Computed values

tetragonal KMnP [P4/nmm, no. 129], -3% (001) biaxial strain by PBE (remark: not the ground state) -> magnetic moment 0.5 μB/atom
monoclinic BaSbCl [Cc, no. 9], uniaxial [010] strain of +1.5% by PBEsol -> lowest q = 0 optical phonon frequency ν_opt (minus sign if imaginary) 29.72 cm^-1
alpha-germanium selenide [Pnma, no. 62], -1.6% (100) biaxial strain by GW (G0W0 from PBE) -> calculated band gap 0.5 eV; vs experiment: unstrained GeSe (orthorhombic, Pnma): band gap = 1.1 eV (indirect)
Ga5Al3Se8 [P3m1], +2% biaxial strain in the (0001) plane, other dimensions held by PBE+D3(BJ) -> directionally averaged hole effective mass (harmonic mean) 0.278 m0, elastic strain energy 6.887 meV/atom, direction-averaged in-plane stress σ_ip (positive for tension) 2.159 GPa
trigonal TiSiC₂ [P3m1, no. 156], uniaxial [0001] strain of -1% by PET-MAD-S 1.6 (machine-learned potential) -> lowest q = 0 optical phonon frequency ν_opt (minus sign if imaginary) 240.9 cm^-1
orthorhombic barium orthoplumbate [Pbam, no. 55], in the Sr₂PbO₄ lattice by PBE0@PBE -> calculated min. direct gap 3.942 eV
orthorhombic MgHgHF₃ [Cmcm, no. 63] by optB88-vdW -> conduction-band effective mass 0.70 m0
tetragonal Sr₃Ti₂PbO₉ [P4/mmm, no. 123] by LDA -> volume per atom 13 Å³/atom
AuCuSn2 [Pnnm] by PBE -> unit-cell edge length a 5.330 Å, lattice parameter b 7.403 Å, cell length c 4.393 Å, density ρ 9.541 g/cm^3, avg. NN distance r_NN 2.722 Å, minimum first-shell distance around Au 2.665 Å
tetragonal Cd₆ZnS₇ [I4̄m2, no. 119], -3% (110) biaxial strain by LDA -> unit-cell edge length a 4.052 Å, cell length c 38.96 Å, density ρ 5.019 g/cm^3, avg. NN distance r_NN 2.448 Å, minimum first-shell distance around Cd 2.480 Å, longest Cd bond length in the first coordination shell 2.483 Å
Tl3Cu5O4 [Cm] by PBE+D3(BJ) -> calculated min. direct gap 0.413 eV
Nb2VN3 [C2/m], +3% biaxial strain in the (001) plane, other dimensions held by r²SCAN -> D(E) averaged from about 0.4 eV below to about 0.4 eV above E_F 0.280 states/eV per atom, elastic strain energy 40.30 meV/atom, direction-averaged in-plane stress σ_ip (positive for tension) 20.40 GPa
tetragonal TiCo₂Nb [P4/mmm, no. 123] by PBEsol (remark: not the ground state) -> density ρ 8.030 g/cm^3, avg. NN distance r_NN 2.590 Å, unit-cell edge length a 4.235 Å, cell length c 2.983 Å, mean bond length between the Nb site and its 8 nearest neighbours 2.590 Å
monoclinic Ta₃Ge₂Si₄ [C2, no. 5], uniaxial [100] strain of +1% by PBEsol -> D(E) averaged from about 0.2 eV below to about 0.2 eV above E_F 0.373 states/eV per atom
trigonal Ga₅SbN₄As₂ [P3m1, no. 156] by r²SCAN -> density ρ 6.078 g/cm^3, avg. NN distance r_NN 2.054 Å, unit-cell edge length a 3.274 Å, cell length c 19.90 Å, average Sb-site bond length (first coordination sphere) 2.224 Å
tetragonal ScSi₂NbO₈ [I4̄m2, no. 119], -3.6% (110) biaxial strain by PBEsol -> directionally averaged hole effective mass (harmonic mean) 2.373 m0, elastic strain energy 30.84 meV/atom, direction-averaged in-plane stress σ_ip (positive for tension) -13.42 GPa
trigonal Cu₂CdSnO₄ [P3̄m1, no. 164], pressurized to 4 GPa by PBEsol+D3(BJ) -> calculated band gap 0.0 eV
cubic Ru₇Pt [Im3̄m, no. 229] by PBE -> DOS spin polarization near E_F 3.67 %, largest on-site spin moment 0.827 Bohr magnetons
cubic TiPt [Pm3̄m, no. 221], in the HfPt lattice by r2SCAN+rVV10 -> D(E) averaged from about 0.2 eV below to about 0.2 eV above E_F 1.454 states/eV per atom, average v_F 3.654 10⁵ m/s
Cu2ZnSnS4 [I-4], -2.25% uniaxial strain along [001] by PBEsol -> volume per atom 19 Å³/atom; vs experiment: unstrained Cu2ZnSnS4 (I-4): volume = 20.02 Å³/atom (293 K, diffraction)
hexagonal HfNbB₄ [P6/mmm, no. 191] by r²SCAN -> density ρ 9.129 g/cm^3, avg. NN distance r_NN 2.026 Å, unit-cell edge length a 3.120 Å, cell length c 6.786 Å, mean bond length between the Hf site and its 12 nearest neighbours 2.495 Å
Ge3Si5 [Cm], +1.5% uniaxial strain along [100], other dimensions held by Tersoff (force field) (remark: without LO-TO splitting) -> highest Γ-point phonon frequency 504 cm^-1
MgLa2TiO6 [P21/c], at 12 GPa by PBE -> longest O bond length in the first coordination shell 2.023 Å, change in cell volume -6.971 %
HgS [F-43m], on the lattice of HgSe by r²SCAN -> bulk modulus B_0 30 GPa; vs experiment: unstrained HgS (phase not stated): bulk modulus = 68.6 GPa
tetragonal Tl₂CdGeTe₄ [I4̄2m, no. 121], uniaxial [001] strain of -2% by PBEsol -> elastic strain energy 1.851 meV/atom, uniaxial stress (tension positive) -0.944 GPa
trigonal ordered MoSe₁.₅Te₀.₅ [P3m1, no. 156], uniaxial [112̄0] strain of -0.5% by HSE06@PBE -> calculated min. direct gap 1.715 eV; vs experiment: MoSe1.5Te0.5 (alloy, P63/mmc): optical gap = 1.42 eV (1 layer, photoluminescence peak)
orthorhombic Ge₂ZrO₆ [Immm, no. 71] by LDA -> calculated band gap 0.7 eV
tetragonal In₂BAlN₄ [I4̄, no. 82], -2% (001) biaxial strain by PET-MAD-S 1.6 (machine-learned potential) -> elastic strain energy 7.317 meV/atom, direction-averaged in-plane stress σ_ip (positive for tension) -5.419 GPa
hexagonal barium disilicide [P6/mmm, no. 191], pressurized to 1 GPa by RPBE -> lowest q = 0 optical phonon frequency ν_opt (minus sign if imaginary) -27.52 cm^-1
orthorhombic AlWMo [Imm2, no. 44], pressurized to 4 GPa by PBE -> volume per atom 15 Å³/atom
Ta2W3CN4 [P-6m2], -2% biaxial strain in the (11-20) plane by r²SCAN -> ε_⊥ (normal to the (112̄0) plane) 1.432 %
W2Mo2S3Se5 [P3m1], -0.8% biaxial strain in the (0001) plane by HSE06@PBE -> calculated min. direct gap 1.745 eV